1. cubic perovskite BaNbO3 in Pm-3m, -0.5% (111) biaxial strain: PBEsol+DMFT largest screened d-shell local moment in the paramagnetic phase 0.194 μB, largest equal-time local magnetic moment of any d shell 1.488 μB, quasiparticle mass enhancement 1/Z 1.237
2. AgInSe4Si in I-4: PBE0 calculated energy gap 2.94 eV
3. Ta5W3 in P4/mmm, -1.6% uniaxial strain along [001]: TASK N(E) within ~0.2 eV of EF 0.815 states/eV per atom
4. F2MoOTl in P4/mmm, P4/mmm site ordering: r2SCAN meta-GGA N(E) within ~0.4 eV of EF 0.450 states/eV per atom, spin polarization near the Fermi level -42.90 %, largest single-site spin moment (m_max) 0.897 μB
5. Al4LuPd5 in P4/mmm: DFT (PBEsol) lowest zone-center optical phonon frequency (negative if imaginary) 55.66 1/cm
6. AlFePb in I4mm: r2SCAN meta-GGA (remark: doubtful: two programs disagree under PBEsol) cell parameter a 3.284 Å, unit-cell edge length c 10.59 Å, average Pb-site bond length (10 nearest neighbors) 3.167 Å
7. AsClCu2 in P3m1: r²SCAN+D3(BJ) atomic volume 16.7 Å³/atom
8. ordered ScSe0.2S0.8 in Immm, uniaxially strained by -1% along [100]: r²SCAN-L N(E) within ~0.2 eV of EF 0.583 states/eV per atom
9. SSe2 in P21, external pressure of 4 GPa: rev-vdW-DF2 atomic volume 22.0 Å³/atom
10. Pt2Cu2Al in R-3m: mBEEF N(E) within ~0.2 eV of EF 0.554 states/eV per atom
11. MoReS4 in P21/m, at 2 GPa: r²SCAN+D3(BJ) largest S–ligand distance in the first coordination shell 2.495 Å, volume change -3.871 %
12. beta-Ga2Se3 in Cc, uniaxially strained by -2% along [001]: DFT (PBEsol) directionally averaged hole effective mass (harmonic mean) 0.271 m_0, E(ε) − E(0) 2.306 meV atom⁻¹, tension-positive uniaxial stress -1.404 GPa
13. C6H14N8NiO2 in P21/c: r²SCAN+rVV10 (remark: doubtful) unit-cell edge length c 14.79 Å; vs measured: a = 5.438, b = 6.677, c = 15.437 Å (single crystal, 100 K, single-crystal X-ray diffraction, on the paper's own axes)
14. MoNTa in P4/nmm: DFT (PBEsol) N(E) within ~0.2 eV of EF 0.265 states/eV per atom
15. CuMnZr4 in P4/mmm: optB86b-vdW N(E) within ~0.2 eV of EF 1.082 states/eV per atom
16. Hf4SnS3Se7 in P3m1: rev-vdW-DF2 atomic volume 24.2 Å³/atom
17. Ag2SnSe2Te in Cmc21, at 0.5 GPa: HSE06 hybrid DFT largest Ag–ligand distance in the first coordination shell 2.825 Å, volume change -1.163 %
18. AlFeH6Na in P312, +0.75% (0001) biaxial strain: HSE06 hybrid DFT (remark: doubtful) directionally averaged hole effective mass (harmonic mean) 7.182 m_0
19. Ba2O4Ta in I4/mmm: HSE06 hybrid DFT atomic volume 15.9 Å³/atom
20. Ir2Pb7Sn in Cm: r2SCAN meta-GGA cell parameter a 9.410 Å, lattice parameter b 9.360 Å, unit-cell edge length c 5.988 Å, density ρ 12.30 g/cc, mean nearest-neighbour distance 2.836 Å, β (conventional cell) 90.38 deg
21. NiRhV2 in Cmcm: DFT (PBEsol) atomic volume 12.4 Å³/atom
22. MgCdPbHgSe4 in I-4, at 4.5 GPa: DFT (PBEsol) calculated energy gap 1.01 eV
23. Ge2TiV in Pmm2, -3% (100) biaxial strain: DFT (PBEsol) calculated energy gap 0.00 eV
24. GeHfN2O in Cc, -0.5% (001) biaxial strain: TASK calculated energy gap 5.01 eV
25. CoHfScZn in P4mm, ferromagnetic order: DFT (PBEsol) cell parameter a 3.170 Å, unit-cell edge length c 6.501 Å, density ρ 8.842 g/cc, mean nearest-neighbour distance 2.718 Å
26. CdInPdPt in Pmmm: optPBE-vdW heat of formation -0.39 eV atom⁻¹
27. B2Ga2N3Sb in P3m1: HSE06 hybrid DFT N(E) within ~0.2 eV of EF 0.142 states/eV per atom
28. C14H12N2S4 in P-1, external pressure of 2 GPa: rVV10 cell parameter a 4.250 Å, lattice parameter b 8.670 Å, unit-cell edge length c 9.062 Å, density ρ 1.731 g/cc, mean nearest-neighbour distance 1.204 Å, shortest C nearest-neighbour distance 1.084 Å
29. TaMo3S7Se in Cm: HSE06+D3(BJ) calculated energy gap 0.00 eV
30. Cd2Te7Zn5 in R3m: r2SCAN meta-GGA directionally averaged hole effective mass (harmonic mean) 0.261 m_0
31. Al2Ga2InP5 in I-4m2, -1.5% (001) biaxial strain: HSE06 hybrid DFT calculated min. direct gap 2.127 eV
32. 27R-CSi: GFN1-xTB (tight binding) average electron effective mass 0.58 m_0; vs measured: CSi (phase not stated): electron mass 0.6 m_e (mean value)